First-principles data

r2SCAN+rVV10 run on Au2InMg7 in P4/mmm, tetragonal finished: volume = 20 Å³ per atom
Boltzmann equation in r2SCAN+rVV10, with S's mass set to 79 run on CdHg2STe2 in Cmc21, orthorhombic, temperature: 300, mass of: S, mass: 79.0 finished: mean lattice thermal conductivity at 300 K by the Boltzmann equation in r2SCAN, with one element's mass changed = 0.46 W/(m K), lattice thermal conductivity in its best direction at 300 K by the Boltzmann equation in r2SCAN, with one element's mass changed = 0.53 W/(m K), lattice thermal conductivity in its worst direction at 300 K by the Boltzmann equation in r2SCAN, with one element's mass changed = 0.41 W/(m K), ratio of the best direction's lattice thermal conductivity to the worst's at 300 K by the Boltzmann equation in r2SCAN, with one element's mass changed = 1.27, mean lattice thermal conductivity with one isotope of each element at 300 K by the Boltzmann equation in r2SCAN, with one element's mass changed = 0.46 W/(m K), mean width of the phonons, as a share of their frequency, at 300 K by the Boltzmann equation in r2SCAN, with one element's mass changed = 7.80 %
r2SCAN+rVV10 run on ZnSc2O4 in Fd-3m finished: volume = 12 Å³ per atom
DFT-r2SCAN run on Co6Ge2B in Amm2, (010) surface finished: surface energy = 1.4 J/m²
r2SCAN+rVV10 run on Cd2MgTe3 in Cc, monoclinic finished: lattice thermal conductivity along a at 300 K by the Boltzmann equation in r2SCAN = 3.57 W/(m K), lattice thermal conductivity along b at 300 K by the Boltzmann equation in r2SCAN = 3.35 W/(m K), lattice thermal conductivity along c at 300 K by the Boltzmann equation in r2SCAN = 3.71 W/(m K), free path beyond which half of the heat is carried at 300 K by the Boltzmann equation in r2SCAN = 154.4 nm, mean lattice thermal conductivity with one isotope of each element at 300 K by the Boltzmann equation in r2SCAN = 3.52 W/(m K), share of the heat-carrying phonons' scattering that is by four-phonon collisions at 300 K by the Boltzmann equation in r2SCAN = 24.0 %
DFT-r2SCAN run on body-centered tetragonal indium finished: volume = 26 Å³ per atom [lab value: volume 26.02 Å³/atom (diffraction)]
DFT-r2SCAN run on In2O9Sc4 in P-3c1, trigonal finished: net moment = 0.0 μB per atom
DFT-r2SCAN run on Ag3Pm5 in P4/mmm, tetragonal (remark: 4f moments left out) finished: largest atomic moment = 0.27 μB, magnetisation = 0.00 T, size of the spin polarisation at Fermi level = 0.00 %, lead of parallel spins over the best other order = -6 meV per magnetic atom